Computed values

| Crystal | Space group | Method | Cell volume per atom [Å3/atom] | experimental value |
|---|---|---|---|---|
| hexagonal NaPd3Te2 | #191 | r²SCAN+rVV10 | 22.0 | - |
| tetragonal ILaO4Sb2 | #123 | r²SCAN+rVV10 | 18.1 | - |
| monoclinic CaIP | #11 | rev-vdW-DF2 | 27.3 | - |
| Ge2Sb2Te | R-3m | r²SCAN+rVV10 | 25.2 | - |
| NaSc2BF2 | P-3m1 | r²SCAN | 13.9 | - |
| tetragonal Ga3Li | #139 | PBE | 16.9 | - |
| rhombohedral La2S | #166 | r²SCAN | 32.9 | - |
| hexagonal HNpS | #187 | r²SCAN | 16.6 | - |
| AgAl2PSe2 | I-4m2 | r²SCAN+rVV10 | 22.9 | - |
| Na3NO4 | Cm | r²SCAN | 11.6 | - |
| orthorhombic N3Sc2Ti | #71 | r²SCAN | 10.6 | - |
| rhombohedral Ag2InS4Sc | #166 | r²SCAN+rVV10 | 19.4 | - |
| tetragonal CsHfNaO3 | #107 | r²SCAN | 16.5 | - |
| Be3WN4 | P63mc | r²SCAN | 8.9 | - |
| orthorhombic NKN | #44 | r²SCAN | 12.7 | - |
| tetragonal Bi2HgPt | #123 | r²SCAN+rVV10 | 24.9 | - |
| cubic Br2Hg3Te2 | #199 | r²SCAN+rVV10 | 31.4 | volume = 31.01 Å³/atom (diffraction) |
| La3Ir4Ge4 | I-43m | r²SCAN | 20.7 | - |
| Ag2ZnCl6 | C2/m | r²SCAN+rVV10 | 22.9 | - |
| NaAu(SH)2 | C2 | r²SCAN | 19.2 | - |
| PbSeO4 | I41/a | r²SCAN | 14.4 | PbSeO4 (Pnma): volume = 14.37 Å³/atom (diffraction) |
| triclinic BeO6PV | #1 | LDA | 12.1 | - |
| Sr3PN | Pm-3m | r²SCAN+rVV10 | 25.4 | - |
| BaHI | P4/nmm | r²SCAN | 29.3 | volume = 30.56 Å³/atom (diffraction) |